DFT results

Task: estimate the PBEsol+SOC result for W₃Pt (Pm-3n, no. 223).
Answer: mean density of states in a window of roughly ±0.2 eV centred on EF 0.918 states/eV per atom

Task: estimate the r2SCAN+D3(BJ) result for C₁₄H₈N₂ (P2₁, no. 4) (at p = 3 GPa) (remark: doubtful: this method may have relaxed the cell to another structure than the given one).
Answer: volume 8.8 A^3/atom
When C14H8N2 (P21) at ambient pressure is measured, the volume is 10.79 Å³/atom (173 K, diffraction).

Task: estimate the r2SCAN result for Pt₅Au (Cmmm, no. 65) (lattice parameters set to Pt₅Ni values).
Answer: mean density of states in a window of roughly ±0.2 eV centred on EF 1.217 states/eV per atom

Q: What does HSE06 give for TaNb3Fe8 (R3m) (spins ferromagnetic)?
A: The formation energy is 0.04 eV/atom.